Calculated properties

compound; space group; system; method; remark; result; observed
tetragonal Zr8Co2NiPt; P422; -; EAM (force field); -; bulk modulus B_0 128 GPa; -
tetragonal lithium aluminum selenide; I-42d; with the lattice vectors of LiAlS2; CAM-B3LYP; -; computed energy band gap 6.36 eV; unstrained LiAlSe2 (Pna21): band gap = 3.6 eV (powder, optical band gap)
monoclinic ordered In0.5Ga0.5S; P2_1/m; -; GGA-PBEsol; -; effective mass of electrons 0.36 m_e; -
tetragonal Hf2Au3Zn; P4mm; -; r²SCAN+D3(BJ); -; volume 17.7 Å^3/atom; -
VZrSnSe6; R3; -; optB86b-vdW; doubtful: it includes the strain energy of another functional's geometry; ΔE_f -0.72 eV atom⁻¹; -
cubic ordered Ba0.5Sr0.5Ga2O4; F-43m; -; LMBJ; -; direction-averaged hole mass m_h (harmonic mean) 2.696 m_e; -
tetragonal BaMg4Ga2Si; P4/mmm; -; GGA-PBEsol; -; bulk modulus B_0 46 GPa; -
tetragonal BaCdPt2Ga; I-4m2; -; HSEsol; -; volume 22.0 Å^3/atom; -